Ba4SeS5 (Cm) by GGA-PBEsol (remark: doubtful) -> direction-averaged hole mass mh (harmonic mean) 0.607 mₑ
IrCu2Al (F-43m) by r²SCAN -> D(E) averaged from about 0.2 eV below to about 0.2 eV above EF 0.340 states/eV per atom, Fermi velocity averaged over the Fermi surface 7.516 10⁵ m/s
Cs2KCuF6 double perovskite by LDA -> frequency of the lowest Γ-point optical mode (negative values denote imaginary frequencies) 76.25 cm⁻¹
CoAl5 (P4/mmm) by EAM (force field) -> bulk modulus B 82 GPa
V4Ta (R-3m) by r²SCAN (remark: doubtful) -> ab-plane electron-phonon resistivity at 300 K 47.99 uOhm cm, ρph(300 K) along c 47.55 uOhm cm, dimensionless electron–phonon coupling λel-ph 1.581, electron mean free path at 300 K 1.244 nm
TiMoAu (P4/nmm) by r²SCAN -> volume per atom 16.2 Å³ per atom
NbCu3 (Pm-3m) by optB88-vdW -> D(E) averaged from about 0.2 eV below to about 0.2 eV above EF 1.748 states/eV per atom, Fermi velocity averaged over the Fermi surface 1.975 10⁵ m/s
Sc2N (P-3m1) by r²SCAN -> D(E) averaged from about 0.2 eV below to about 0.2 eV above EF 0.889 states/eV per atom, Fermi velocity averaged over the Fermi surface 2.503 10⁵ m/s, Drude plasma energy ħω_p averaged over directions 3.221 eV, ħω_p,ab 3.428 eV, Drude ħω_p (c-axis component) 2.763 eV, ρ0λ averaged over transport directions 13.63 10⁻¹⁶ Ω m²
AcZn2VN4 (I-42m), +2% strain applied along the [001] axis by r2SCAN+rVV10+SOC -> elastic strain energy 1.305 meV per atom, uniaxial stress σ (positive in tension) 1.542 GPa
berndtite (tin(IV) sulfide) (P-3m1), (0001) biaxial strain, ε = -4.5% by r2SCAN+D3(BJ) -> volume per atom 21.6 Å³ per atom
CdSbO2F (P21/m) by LDA -> volume per atom 14.4 Å³ per atom
RbKTl2Cl4 (P2/m) by r²SCAN -> me* 0.50 mₑ
TaSi2C3 (P3m1), -1% strain applied along the [0001] axis by r²SCAN -> unit-cell edge length a 3.170 angstrom, c-axis lattice parameter 7.970 angstrom, theoretical density 6.541 g/cm³, average nearest-neighbor distance 1.926 angstrom, shortest C–X distance (X in the first shell) 1.892 angstrom, maximum first-shell bond length around carbon 2.146 angstrom
HgZn3SeTe3 (Amm2) by PET-MAD-S 1.6 (machine-learned potential) -> modulus of rigidity (Hill average) 20.01 GPa, Young's modulus (Voigt–Reuss–Hill average) 52.53 GPa, Voigt-Reuss-Hill Poisson ratio ν_VRH 0.312, vL (polycrystal) 3.438 km/s, polycrystalline transverse sound velocity 1.796 km/s, Debye temperature (elastic) 195.3 K
HfZrN2 (P63/mmc) by PET-MAD-S 1.6 (machine-learned potential) -> formation energy -2.00 eV atom⁻¹
Heusler TiCu2In by r²SCAN -> formation energy -0.16 eV atom⁻¹
A15 Ti3Pt, (111) biaxial strain, ε = -1% by MEAM (force field) -> volume per atom 16.4 Å³ per atom; vs experimental value: unstrained Ti3Pt (Pm-3n): volume 15.91 Å³/atom (diffraction)
HfZr4Zn (P4/mmm) by PET-MAD-S 1.6 (machine-learned potential) -> modulus of rigidity (Hill average) 29.92 GPa, Young's modulus (Voigt–Reuss–Hill average) 80.13 GPa, elastic tensor component C11 127.9 GPa, elastic tensor component C12 47.73 GPa, elastic tensor component C13 75.44 GPa, elastic tensor component C33 93.84 GPa
CaAuAl4Ge2 (R-3m) by r2SCAN+rVV10+SOC -> formation energy -0.50 eV atom⁻¹
MgCd2HgS4 (I-42m), under biaxial strain of +1% in the (001) plane, other dimensions fixed by HSE -> calculated Eg (direct) 2.102 eV
NaCl-type strontia by r²SCAN (remark: without LO-TO splitting) -> ω_max(Γ) 217 cm⁻¹; vs experimental value: highest zone-centre phonon 224 cm⁻¹
MgMoTeO6 (P312) by HSEsol (remark: without LO-TO splitting) -> ω_max(Γ) 750 cm⁻¹
Al (Fm-3m), +3.38% shear strain between [001] and [110] by HSE -> D(E) averaged from about 0.2 eV below to about 0.2 eV above EF 0.339 states/eV per atom, Fermi velocity averaged over the Fermi surface 16.16 10⁵ m/s
Cs2KIrO6 (Fm-3m) by TASK -> me* 1.75 mₑ
Hf3ZrS8 (P-3m1) by r2SCAN+D3(BJ) (remark: without LO-TO splitting) -> ω_max(Γ) 336 cm⁻¹
zinc metagermanate (Amm2) by GGA-PBEsol -> formation energy -1.57 eV atom⁻¹
SrPbHf2O6 (Imm2), -2% strain applied along the [001] axis by HSE -> calculated bandgap 4.67 eV
PbCdSn2Se4 (C2/m), (010) biaxial strain, ε = -1.5% by PET-OMat-S (machine-learned potential) (remark: without LO-TO splitting) -> ω_max(Γ) 146 cm⁻¹
Pd2CuSn (I4/mmm), (010) biaxial strain, ε = -3% by MACE-MPA-0 (machine-learned potential) -> elastic strain energy 14.42 meV per atom, average in-plane stress (σxx + σyy)/2 (tensile > 0) -4.513 GPa
SrLuCo4Ge4 (Cmmm) by GGA-PBEsol -> D(E) averaged from about 0.4 eV below to about 0.4 eV above EF 0.656 states/eV per atom, modulus of rigidity (Hill average) 70.43 GPa, Young's modulus (Voigt–Reuss–Hill average) 177.2 GPa, largest normal-mode wavenumber at the simulation cell's Brillouin-zone center 303.9 cm⁻¹, enthalpy of mixing ΔH_mix from the I4/mmm end members LuCo2Ge2 and SrCo2Ge2 27.14 meV per atom, Voigt-Reuss-Hill Poisson ratio ν_VRH 0.258
Nb2W5 (R-3m), (0001) biaxial strain, ε = -0.5% by HSE (remark: doubtful: differences from other cells or methods may come from unequal k-meshes, smearings or other settings) -> average in-plane stress (σxx + σyy)/2 (tensile > 0) -2.074 GPa
Mg2Zn2STe3 (Pmm2) by MACE-MPA-0 (machine-learned potential) -> bulk modulus B 41 GPa